{"formula": "LaNiGe(11-20)", "sg": "P63/mmc, No. 194", "case": "slab thickness = 8.2 Å", "xc": "HISS", "density of states within about 0.2 eV of the Fermi energy [states/eV per atom]": 0.767}
{"formula": "Ba2AuCu", "sg": "Fm-3m", "case": "(110) surface, 8.2 Å film", "xc": "GGA-PBEsol", "remark": "doubtful", "density of states within about 0.2 eV of the Fermi energy [states/eV per atom]": 0.997}
{"formula": "RhNi4", "sg": "I4/m, No. 87", "xc": "r²SCAN+rVV10", "remark": "doubtful: it includes the strain energy of another functional's geometry", "formation energy per atom [eV per atom]": 0.00}
{"formula": "ScHf2Pt9", "sg": "P4/mmm, No. 123", "case": "point defect Y(Hf), 1-in-8 replacement", "xc": "PET-OMAD-S (machine-learned potential)", "ΔE_sub [eV]": 0.38}
{"formula": "AuAsO4(100)", "sg": "I-4, No. 82", "case": "slab thickness = 15.1 Å", "xc": "TASK", "calculated direct band gap [eV]": 2.268}
{"formula": "L12 NbRu3", "sg": "Pm-3m", "xc": "r²SCAN", "a-axis lattice constant [Å]": 3.872, "mass density [g/cm^3]": 11.34, "average nearest-neighbor distance ⟨d_NN⟩ [Å]": 2.738, "shortest interatomic contact [Å]": 2.738}
{"formula": "Ir4Cu3O12", "sg": "Im-3", "case": "Mn substituting for Ir, 1 in 8", "xc": "GGA-PBEsol", "density of states within about 0.4 eV of the Fermi energy [states/eV per atom]": 0.677, "spin polarization ratio near the Fermi energy [%]": 8.67, "largest on-site spin moment [μ_B]": 2.421}
{"formula": "ordered CdS0.5Se0.5", "sg": "R3m, No. 160", "case": "neutral point defect O(i), cell size N_atoms = 48", "xc": "HSE", "largest displacement of a host atom [Å]": 0.614}
{"formula": "ZrSnSe4", "sg": "Cmc21, No. 36", "case": "point defect Br(Se) (site 4 of 4), 1-in-24 replacement", "xc": "PET-MAD-S 1.6+D3(BJ) (machine-learned potential)", "ΔE_sub [eV]": -0.57}
{"formula": "VCrPt6", "sg": "P4/mmm, No. 123", "xc": "HSE", "calculated band gap E_g [eV]": 0.00}
{"formula": "TaRh2Zn(100)", "sg": "I4/mmm, No. 139", "case": "slab thickness = 4.1 Å", "xc": "BLYP", "calculated band gap E_g [eV]": 0.00}
{"formula": "RhNiCuGa", "sg": "F-43m", "case": "(110) surface, 6.1 Å film", "xc": "optB88-vdW", "work function φ [eV]": 4.90}
{"formula": "titanium disulfide", "sg": "P-3m1, No. 164", "case": "point defect Cu(Ti), 1-in-9 replacement", "xc": "LDA", "density of states within about 0.4 eV of the Fermi energy [states/eV per atom]": 0.366, "net μ_spin per cell [μ_B]": 0.002, "largest on-site spin moment [μ_B]": 0.000}
{"formula": "MnFe3PtNi3(110)", "sg": "P4mm, No. 99", "case": "slab thickness = 3.7 Å", "xc": "HSE", "remark": "doubtful", "spin polarization ratio near the Fermi energy [%]": -7.47}
{"formula": "HfCuZn(11-20)", "sg": "P-6m2, No. 187", "case": "slab thickness = 6.4 Å", "xc": "r²SCAN+SOC", "work function φ [eV]": 4.47}
{"formula": "Li3PS4", "sg": "Pmn21", "case": "Cl substituting for S (site 1 of 3), 1 in 16", "xc": "DD-r²SCANH", "calculated widest DOS gap near the Fermi level E_F [eV]": 3.014, "calculated HOMO-LUMO energy gap ΔE_HL [eV]": 3.014, "net μ_spin per cell [μ_B]": 1, "largest on-site spin moment [μ_B]": 0.299}
{"formula": "Mo2RhNi(110)", "sg": "Pmmm, No. 47", "case": "slab thickness = 11.0 Å", "xc": "r²SCAN", "calculated band gap E_g [eV]": 0.00}
{"formula": "ZrSn3O8", "sg": "I-42m, No. 121", "xc": "MACE-MPA-0 (machine-learned potential)", "remark": "doubtful: the cell and its end members may not have kept one structure", "excess enthalpy over a mechanical mixture of P42/nmc ZrO2 and P42/nmc SnO2 [meV per atom]": 5.011}
{"formula": "ZnCr2Te4", "sg": "Fd-3m, No. 227", "case": "neutral point defect V(Cr), 28-atom cell, μ_i = μ_i(pure element)", "xc": "PET-OMat-S (machine-learned potential)", "defect formation energy [eV]": 1.67}
{"formula": "La4GaSb", "sg": "C2/c", "case": "(100) surface, 8.2 Å film", "xc": "r²SCAN+SOC", "γ_surf [J m-2]": 1.01}
{"formula": "monoclinic BaThP2O8", "sg": "C2/c", "case": "neutral antisite Th on the Ba sublattice, 48-atom supercell", "xc": "HSE", "mean radial displacement of the defect's first coordination shell (positive outward) [Å]": -0.021, "largest displacement of a host atom [Å]": 0.284}
{"formula": "CrRu2", "sg": "P63/mmc", "case": "(10-10) surface, 10.7 Å film", "xc": "LDA", "work function φ [eV]": 4.26}
{"formula": "ZnNbF6", "sg": "P312, No. 149", "case": "neutral point defect H(i), 24-atom cell, μ_i = μ_i(pure element)", "xc": "TM", "remark": "doubtful: it includes the strain energy of another functional's geometry", "defect formation energy [eV]": 0.32}
{"formula": "TiCu3Ag5", "sg": "Imm2, No. 44", "xc": "r²SCAN", "mass density [g/cm^3]": 9.306, "average nearest-neighbor distance ⟨d_NN⟩ [Å]": 2.678, "a-axis lattice constant [Å]": 4.017, "unit-cell parameter b [Å]": 8.301, "cell parameter along the c axis [Å]": 8.325, "mean nearest-neighbour (NN) distance of copper for a coordination number of 12 [Å]": 2.765}
{"formula": "Ta2NbCN2(11-20)", "sg": "P3m1, No. 156", "case": "slab thickness = 7.4 Å", "xc": "PET-OMat-S (machine-learned potential)", "γ_surf [J m-2]": 2.68}
{"formula": "magnesium germanium nitride", "sg": "I-42d, No. 122", "xc": "HSE", "calculated widest DOS gap near the Fermi level E_F [eV]": 3.960, "calculated HOMO-LUMO energy gap ΔE_HL [eV]": 3.960, "expt.": "MgGeN2 (Pna21): band gap 4.28 eV (film, optical transmittance)"}
{"formula": "TaMo4", "sg": "I4/mmm, No. 139", "case": "point defect W(Mo) (8-fold site), 1-in-20 replacement", "xc": "r²SCAN", "a-axis lattice constant [Å]": 3.173, "cell parameter along the c axis [Å]": 15.95, "⟨d⟩ from the doped site to its 8 NNs [Å]": 2.741, "lattice volume change on a per-atom basis [%]": 0.056}
{"formula": "TaSn2", "sg": "P3112, No. 151", "case": "point defect Bi(Sn), 1-in-18 replacement", "xc": "r²SCAN", "density of states within about 0.4 eV of the Fermi energy [states/eV per atom]": 0.408}
{"formula": "InGa5Se5S", "sg": "Cm, No. 8", "xc": "rVV10", "average volume per atom [Å^3/atom]": 25.9}
{"formula": "KNaPdS2(010)", "sg": "Cmc21, No. 36", "case": "slab thickness = 11.0 Å", "xc": "GGA-PBEsol", "valence band maximum below the vacuum level [eV]": 3.58}
{"formula": "LaFeSi2(100)", "sg": "Cmcm, No. 63", "case": "slab thickness = 6.2 Å", "xc": "HSE", "density of states within about 0.2 eV of the Fermi energy [states/eV per atom]": 0.373, "spin polarization ratio near the Fermi energy [%]": 2.39, "largest on-site spin moment [μ_B]": 3.022}
{"formula": "TaNb3Se3S3", "sg": "Pm, No. 6", "xc": "WC", "density of states within about 0.4 eV of the Fermi energy [states/eV per atom]": 0.470}